Simulation summary

| Compound | Space group | System | measured | Method | Remark | Result |
|---|---|---|---|---|---|---|
| ZrCuF₆ | I4/m, no. 87 | - | - | rev-vdW-DF2 | - | formation energy per atom -2.95 eV per atom |
| TaRh2 | Immm | on the lattice of TaPt2 | - | AM05 | - | density of states within about 0.2 eV of the Fermi energy 1.149 states/eV per atom; average vF 3.046 10⁵ m/s |
| calcite-type FeBO₃ | - | uniaxial [0001] strain of -1% | unstrained FeBO3 (R-3c): ordered moment = 4.7 μB (for Fe, at 77 K) | DFT (r2SCAN) | - | orientationally averaged effective hole mass (harmonic average) 1.048 mₑ; largest local spin magnetic moment μ_spin 4.107 μB; strain energy 0.582 meV atom⁻¹; axial stress under uniaxial loading (tensile positive) -2.111 GPa |
| Fe₃Ge | Pm3̄m, no. 221 | biaxial ε∥ = +3%, (001) plane | unstrained Fe3Ge (cubic L1_2 (ε1), Pm-3m): saturation moment per atom = 1.65 μB (0 K) | r²SCAN+SOC | - | net magnetic moment μ 1.96 μB per atom |
| Al₃N₂As | Cmc2₁, no. 36 | - | - | hybrid DFT (HSE06) | - | conduction-band effective mass 0.34 mₑ |
| AgPt₅ | P4/mmm, no. 123 | biaxial ε∥ = -0.8%, (100) plane | - | EAM (force field) | - | strain energy 1.714 meV atom⁻¹; mean in-plane stress σ∥ (positive = tensile) -2.287 GPa |
| U3Si | I4/mcm | - | - | MACE-MPA-0 (machine-learned potential) | - | relative energy E_rel (reference: Pm3̄m structure) -15.97 meV atom⁻¹ |
| RuO₂ | P4₂/mnm, no. 136 | - | - | DFT (PBEsol) | - | density of states within about 0.2 eV of the Fermi energy 0.590 states/eV per atom |
| tetragonal InTe | I4/mcm, no. 140 | uniaxial [001] strain of +1.6% | unstrained InTe (Fm-3m): volume = 29.22 Å³/atom (diffraction) | DFT (PBEsol) | - | V/N 30.7 Å³ per atom |
| Al₅Te₆ | C2/m, no. 12 | - | - | DFT (PBEsol) | without LO-TO splitting | highest optical phonon frequency at Γ 298 cm-1 |
| RuNbSi | P6̄2m, no. 189 | - | - | PET-MAD-S 1.6 (machine-learned potential) | - | wavenumber of the lowest-lying optical phonon at the Brillouin zone centre (negative if imaginary) 17.10 cm-1 |
| Cd₂SeO | P4̄m2, no. 115 | - | - | HISS | - | V/N 21.1 Å³ per atom |
| HfAl₅N₆ | C2/m, no. 12 | - | - | DFT (r2SCAN) | - | mass per unit volume 6.165 g/cc; mean NN distance 1.993 Å; lattice constant a 5.082 Å; b lattice parameter 8.814 Å; c lattice constant 5.068 Å; β (conventional cell) 109.4 ° |
| AlRu₅Ti₄ | P4/mmm, no. 123 | - | - | vdW-DF-cx | - | density of states within about 0.2 eV of the Fermi energy 0.277 states/eV per atom |
| Ni5AgCu4Bi2 | Cm | on the lattice of Ni5AgCu4Sn2 | - | DFT (PBEsol) | - | density of states within about 0.4 eV of the Fermi energy 0.542 states/eV per atom |
| Cu₄RuTa | F4̄3m, no. 216 | - | - | SevenNet-l3i5 (machine-learned potential) | - | V/N 12.7 Å³ per atom |